DFT results

At the PET-OMat-S (machine-learned potential) level, Fe3Mn2Pt3 (#25) shows a bulk modulus of 260 GPa.
At the PET-MAD-S 1.6 (machine-learned potential) level, ordered Sn0.25Si1.25Ge0.5C (#156) (biaxial ε∥ = -1.5%, (10-10) plane) shows an energy relative to the unstrained cell of 5.965 meV/atom and a mean in-plane stress, positive in tension of -4.583 GPa.
In experiments on unstrained Pt2Si (I4/mmm), the volume is 15.49 Å³/atom (diffraction). According to LDA, Pt2Si (diplatinum silicide) (#139) (+1% uniaxial deformation along [001]) has a volume of 15.1 Å³/atom.
Experiment gives unstrained Na2MoO4 (Fd-3m) an optical gap of 4.57 eV (absorption edge from [F(R)hv]^2 plot, UV-Vis diffuse reflectance). At the PBE0@PBE level, cubic sodium molybdate (+1.5% equibiaxial strain in (111), other strain components zero) shows a theoretical band gap of 6.87 eV.
At the Stillinger-Weber (force field) level, zinc-blende cadmium sulfide (#216) ([001]–[110] shear strain: +4.5%) shows an energy relative to the unstrained cell of 7.305 meV/atom and a shear stress of 2.092 GPa.
When unstrained SiC (cubic, F-43m) is measured, the smallest direct gap is 6.0 eV (300 K). According to HSE06@PBE, SiC (silicon carbide) (#186) (biaxial ε∥ = -0.8%, (0001) plane) has a theoretical smallest direct gap of 4.133 eV.
According to GGA-PBEsol, HfZrN2 (Fdd2) has a density of states within about 0.4 eV of the Fermi level of 0.254 states/eV per atom and an energy relative to the P-6m2 order of 0.698 meV/atom.
Measurements on unstrained MgO (Fm-3m) find a static permittivity of 9.6 (298 K, dc). According to GGA-PBE, MgO (magnesium oxide) (#225) (biaxial ε∥ = +3%, (111) plane) has a static permittivity of 13.4.
At the r²SCAN level, BCoNi (#69) shows a density of states within about 0.2 eV of the Fermi level of 0.802 states/eV per atom, a spin polarisation near the Fermi level of -44.59 % and a largest spin moment on one atom of 1.278 μB.
Experiment gives SnO2 (rutile, P42/mnm) a band gap of 3.7 eV. According to HSE06@PBE, SnO2 (tin dioxide) (#137) has a theoretical band gap of 2.22 eV.
According to CHGNet 0.3.0 (machine-learned potential), MoO6TaV2 (#146) (remark: doubtful: it relaxed to a cell whose proportions differ from the given one's by over 8%) has a shear modulus (Hill average) of 28.83 GPa, a Young's modulus (Hill average) of 79.03 GPa, an elastic constant C11 of 141.9 GPa, an elastic constant C12 of 92.03 GPa, an elastic constant C13 of 81.36 GPa and an elastic constant C33 of 127.7 GPa.
Measurements on MoN (P63mc) find a volume of 10.01 Å³/atom (diffraction). According to MACE-MPA-0 (machine-learned potential), MoN (P63/mmc) has a volume of 9.9 Å³/atom.
At the PET-MAD-S 1.6+D3(BJ) (machine-learned potential) level, PtS6Se2Sn3 (#8) (pressure: 1 GPa) shows a volume of 21.9 Å³/atom.
According to rev-vdW-DF2, ordered Sn0.5Ge0.5O (#129) (biaxial ε∥ = -0.75%, (001) plane) has a strain normal to the (001) plane of 0.457 %.
In the lab, CuAl0.5Ga0.5O2 (alloy, R-3m) shows a band gap of 2.84 eV (optical absorption). According to GW (G₀W₀@PBE), ordered CuAl0.5Ga0.5O2 (#164) has a theoretical band gap of 2.33 eV.
According to GLLB-SC, AsNbO4 (#33) (+0.8% uniaxial deformation along [001]) (remark: doubtful) has a hole mass (harmonic mean over directions) of 5.098 m_e.
According to EAM (force field), Ti2WMoAl12 (P4/mmm) (remark: doubtful: it relaxed to a cell whose proportions differ from the given one's by over 8%) has a lowest optical phonon at the zone centre (negative if imaginary) of 44.33 cm⁻¹.
At the LDA level, CdO4Sn3 (#99) shows a density of states within about 0.2 eV of the Fermi level of 0.069 states/eV per atom.
According to LDA, ScInO3 (R3c) (-4.5% biaxial strain in the (0001) plane) has a volume of 11.4 Å³/atom.
According to r²SCAN, ordered Mg0.5Zn0.5Br2 (#65) has a mean electron mass of 0.30 m_e.
According to GGA-PBE, B8CrMo (#12) (biaxial ε∥ = +2%, (010) plane) has a density of states within about 0.2 eV of the Fermi level of 0.092 states/eV per atom.
At the r²SCAN level, ordered GaAs0.6Sb0.4 (#160) (+3.6% equibiaxial strain in (11-20), other strain components zero) shows an energy relative to the unstrained cell of 29.11 meV/atom and a mean in-plane stress, positive in tension of 4.672 GPa.
According to GGA-PBEsol, Al2CoNi (#123) (pressure: 4.5 GPa) has a lowest optical phonon at the zone centre (negative if imaginary) of 195.8 cm⁻¹.
According to GGA-PBEsol, Ir2Ni6Si3Ta (#6) has a density of states within about 0.4 eV of the Fermi level of 0.504 states/eV per atom.
At the PET-OMat-S (machine-learned potential) level, Mn3Zn2Ga (P4/mmm) shows a lowest optical phonon at the zone centre (negative if imaginary) of 99.66 cm⁻¹.
At the GGA-PBE level, S10Ta3V (#25) (pressure: 3 GPa) shows a volume of 21.4 Å³/atom.
According to MACE-MPA-0 (machine-learned potential), Ba2O6PbRu (#12) has a shear modulus (Hill average) of 46.67 GPa, a Young's modulus (Hill average) of 120.5 GPa, a Poisson's ratio (Hill average) of 0.291, a longitudinal speed of sound in a polycrystal of 4.637 km/s, a transverse speed of sound in a polycrystal of 2.515 km/s and an elastic Debye temperature of 336.7 K.
At the GGA-PBEsol level, NbO8Ti3 (#71) (biaxial ε∥ = -0.5%, (001) plane) shows a longest distance from Ti to its first shell of neighbours of 1.992 Å and a strain normal to the (001) plane of 0.209 %.
According to GGA-PBEsol, Hg3ZnS2Se2 (P3m1) has a volume of 25.6 Å³/atom.
At the GGA-PBE level, Ni2Cu3 (C2/m) shows a volume of 11.4 Å³/atom.
As measured, HgTe (F-43m) has a bulk modulus of 47.59 GPa. According to GGA-PBEsol, zinc-blende mercury telluride has a bulk modulus of 42 GPa.
According to GGA-PBEsol, cubic cobalt hexafluorozirconate has a spin polarisation near the Fermi level of -100 % and a largest spin moment on one atom of 2.562 μB.